Calculated properties

HSE run on Sc₃InSe₃S₃ (R3), m/n superlattice, m = 1, n = 1 finished: computed E_gap = 1.99 eV
HSE run on CsTlPdSe₂ (Imm2) finished: computed E_gap = 1.30 eV
LAK run on CdGeN2 (I-42d) finished: computed E_gap = 1.29 eV
TPSSh run on Ca₂MoWO₈ (P2/c), m/n superlattice, m = 2, n = 2 finished: computed E_gap = 4.48 eV
HSEsol run on Ca₂Ga₄SnGe (Cmmm) finished: computed E_gap = 0.00 eV
WC run on Sc₄AuCu₂Cd (R3̄m) finished: computed E_gap = 0.00 eV
HSE run on A-type yttrium oxide finished: computed E_gap = 5.77 eV [experiment: Y2O3 (Ia-3): band gap 5.6 eV (approximate value)]
mBJ run on CsRb3Pt2Sb4 (Amm2) finished: computed E_gap = 1.07 eV
GGA-PBEsol run on Cr₂CN (C2/m), m/n superlattice, m = 2, n = 2 finished: computed E_gap = 0.00 eV
GGA-PBEsol run on Ta₄V₂FeRu (P4/mmm), m/n superlattice, m = 1, n = 1 finished: computed E_gap = 0.00 eV
PBEsol+D3(BJ) run on SnGeSe₄ (P222₁), m/n superlattice, m = 4, n = 4 finished: computed E_gap = 1.47 eV
HSE run on Cu₃Sn (P6₃/mmc) finished: computed E_gap = 0.00 eV [experiment: Cu3Sn (phase not stated): band gap 0 eV (a metal, no gap)]
rev-vdW-DF2 run on tungsten disulfide (WS₂) (R3̄m) finished: computed E_gap = 0.00 eV [experiment: WS2 (2H, P63/mmc): band gap 1.35 eV (single crystal, 300 K, indirect, optical absorption)]
HSE run on Zr₂Al₃ (Fdd2) finished: computed E_gap = 0.00 eV
r²SCAN run on In₃Ga₃As₂Sb₄ (C222), m/n superlattice, m = 1, n = 1 finished: computed E_gap = 0.00 eV
vdW-DF3-opt2 run on HfZrTiAlN (Amm2), m/n superlattice, m = 1, n = 1 finished: computed E_gap = 0.00 eV
HSE run on NaCuZrS₃ (Cmcm) finished: computed E_gap = 1.43 eV [experiment: band gap 1.4 eV (powder, diffuse reflectance)]
HSE run on zinc-blende mercury selenide finished: computed E_gap = 0.00 eV [experiment: band gap 0.0 eV (zero-gap material)]
LDA run on wurtzite gallium nitride (P6₃mc) finished: computed E_gap = 2.01 eV [experiment: band gap 3.39 eV (300 K)]
r2SCAN-L run on TlRbLi₂Te₂ (P4mm) finished: computed E_gap = 1.80 eV
r²SCAN run on TiNbMoRu₄Ag (P4/mmm), m/n superlattice, m = 1, n = 1 finished: computed E_gap = 0.00 eV
HSE run on AlGa (Amm2), m/n superlattice, m = 1, n = 1 finished: computed E_gap = 0.00 eV
HSE06+D3 run on germanium phosphide (GeP), free-standing 2D crystal, 2L, parallel orientation, P eclipsing P finished: computed E_gap = 1.67 eV
LDA run on BaCaAg (Cmcm) finished: computed E_gap = 0.00 eV
GGA-PBEsol run on Zr₂CuAsP (P3m1), m/n superlattice, m = 2, n = 2 finished: computed E_gap = 0.00 eV
r2SCAN+SOC run on HfTiN (P2/m) finished: computed E_gap = 0.00 eV
HSE12s+SOC run on Ir₂PtNi (I4̄m2) finished: computed E_gap = 0.00 eV
vdW-DF-cx run on TiO2-II (Pbcn) finished: computed E_gap = 2.65 eV [experiment: TiO2 (Pbcn): band gap 3.18 eV (powder, nanostructure, valence-loss EELS and UV-VIS diffuse reflectance)]
r²SCAN run on Hf₂Sn (I4/mmm) finished: computed E_gap = 0.00 eV
GFN1-xTB (tight binding) run on titanium disulfide (TiS₂) (R3̄m) finished: computed E_gap = 0.34 eV [experiment: TiS2 (C6, P-3m1): optical gap 0.7 eV (298 K, Ti1+xS2, x near 0)]
WC run on Mg₅Cd₅Y₂ (Pmmm), m/n superlattice, m = 1, n = 1 finished: computed E_gap = 0.00 eV
LDA run on CaLaCu₂Si₂Ge₂ (Amm2), m/n superlattice, m = 1, n = 1 finished: computed E_gap = 0.00 eV